Calculated properties

Calculations on Hg3As2Br2 in P-1, no. 2 with GW (G0W0 from HSE06) yield a calculated energy gap of 1.57 eV. With HSE06, we obtain for Cs2Hg3Pb2S8 in P-1, no. 2 a calculated energy gap of 2.00 eV. In experiments on unstrained RuAl (Pm-3m), the band gap is 0 eV (metallic, no gap). Calculations on B2 ruthenium aluminide (-1% biaxial strain in the (110) plane) with PBEsol yield a calculated energy gap of 0.00 eV. With HSE06, we obtain for Cd3Be2SSe4 in R3m, no. 160 a calculated energy gap of 1.90 eV. With LDA, we obtain for K2AgSb in Cmcm a calculated energy gap of 1.06 eV. Calculations on GaBiSe2 in C2/m, no. 12 with HSE06 yield a calculated energy gap of 0.00 eV. With DD-RSH-CAM, we obtain for silicon disulfide in Ibam, no. 72 (at 6 GPa) a calculated energy gap of 3.85 eV. With LDA, we obtain for PtAu3 in C2/m (+2.4% biaxial strain in the (001) plane, other dimensions held) a calculated energy gap of 0.00 eV. Calculations on MgGeS3 in R-3 with HISS yield a calculated energy gap of 2.21 eV. Calculations on SnGeAs2 in I-42d with AM05 yield a calculated energy gap of 0.00 eV. With LDA, we obtain for Na2GaAlO4 in I-4, no. 82 a calculated energy gap of 3.59 eV. With GW (G0W0 from r²SCAN), we obtain for B2NP in P-4m2, no. 115 a calculated energy gap of 2.33 eV. Calculations on In4GaAsSb4 in Imm2, no. 44 (at 4.5 GPa) with HSE06 yield a calculated energy gap of 0.61 eV. With HISS, we obtain for Ta2WO8 in Cm, no. 8 (+2.25% biaxial strain in the (001) plane) a calculated energy gap of 3.33 eV. With HSE06, we obtain for AlBN2 in Cm, no. 8 a calculated energy gap of 3.59 eV. Experimentally, unstrained CuInS2 (chalcopyrite, I-42d) has a band gap of 1.53 eV (single crystal, 300 K, spectroscopic ellipsometry). Calculations on chalcopyrite copper indium sulfide in I-42d, no. 122 (-1.5% biaxial strain in the (001) plane) with HSEsol yield a calculated energy gap of 1.09 eV. Calculations on WMnNiAl in F-43m with HSE06 yield a calculated energy gap of 0.00 eV. Calculations on BaAs2Bi in C2/m, no. 12 with HSE06 yield a calculated energy gap of 0.52 eV. With HSE06, we obtain for LaInO in P4/nmm, no. 129 a calculated energy gap of 0.00 eV. Calculations on Mg3HgO4 in Cmmm, no. 65 with HSE06 yield a calculated energy gap of 2.12 eV. Calculations on ScHf4Cu in P4/mmm, no. 123 with HSE03 yield a calculated energy gap of 0.00 eV. Calculations on Ca3Al2O6 in I4/mmm (at 6 GPa) with BLYP yield a calculated energy gap of 2.79 eV. With MS-B86bl, we obtain for SnSi4Ge5 in R3m, no. 160 (remark: doubtful: the gap is so narrow that the bands may be crossed or inverted) a calculated energy gap of 0.11 eV. In the lab, unstrained CdGeP2 (I-42d) shows a band gap of 1.8 eV. With HSE06, we obtain for chalcopyrite cadmium germanium phosphide in I-42d, no. 122 (-1% biaxial strain in the (110) plane) a calculated energy gap of 1.75 eV. Calculations on Gd3Pd2Rh4In3 in Imm2, no. 44 with MVS yield a calculated energy gap of 0.00 eV. Calculations on Sr2CdO3 in Immm with HSE06 yield a calculated energy gap of 3.22 eV. With r²SCAN+D3(BJ)-ATM, we obtain for Pt4Pd in R-3m, no. 166 a calculated energy gap of 0.00 eV. Calculations on MgGeP2O8 in C2/m, no. 12 with WC yield a calculated energy gap of 3.40 eV. With rev-vdW-DF2, we obtain for NbSe2H in R3m a calculated energy gap of 1.28 eV. Calculations on K2ClBr in R-3m, no. 166 with DSH yield a calculated energy gap of 7.88 eV. With r²SCAN+SOC, we obtain for LaYBi in P4/nmm, no. 129 a calculated energy gap of 0.00 eV. Calculations on AlTi5 in P-6m2 (at 10 GPa) with LAK yield a calculated energy gap of 0.00 eV.